Computed values

formula & space group & case & measured & functional & remark & electron effective mass [m0] \\
\hline
rhombohedral Ge$_{3}$Si$_{3}$N$_{8}$ & R-3m & - & - & revPBE & - & 0.33 \\
orthorhombic Pb$_{3}$ZrTi$_{2}$O$_{9}$ & Pmm2 & -2% (100) biaxial strain & - & DFT-PBEsol & doubtful & 1.00 \\
KAuZrS3 & Cmcm & - & - & LAK & doubtful & 0.86 \\
Pb2HfTiO6 & P4/mmm & at 6 GPa & - & SCAN & doubtful & 0.77 \\
tetragonal SrTiO$_{3}$ & - & +3% strain applied along the [001] axis & unstrained SrTiO3 (I4/mcm): electron mass = 1.5 m_e (single crystal, quantum oscillations) & DFT-PBEsol & - & 0.65 \\
monoclinic SnGeSi$_{4}$O$_{12}$ & C2 & -2.4% (001) biaxial strain & - & DFT-PBEsol & - & 0.72 \\
hexagonal Hf$_{3}$Ge$_{3}$N$_{8}$ & P-6 & - & - & DFT-PBEsol & - & 0.33 \\
rhombohedral Ga$_{4}$AlP$_{5}$ & R3m & shear strain of +2.25% between the [11-20] and [1-100] directions & - & DFT-r2SCAN & - & 0.36 \\
monoclinic WMoO$_{6}$ & P2$_{1}$/m & uniaxial strain ∥ [001]: -3%, transverse dimensions constant & - & DFT-PBE & - & 0.52 \\
monoclinic InSc$_{3}$O$_{6}$ & Pm & at a pressure of 8 GPa & - & DFT-PBE & - & 0.54 \\
monoclinic Al$_{5}$InGa$_{2}$Sb$_{2}$As$_{6}$ & Pm & -2% strain applied along the [010] axis & - & DFT-PBE & - & 0.07 \\
monoclinic Rb$_{2}$N$_{2}$O$_{3}$Se$_{2}$S & Pm & +0.8% (001) biaxial strain & - & DFT-PBE & doubtful & 1.28 \\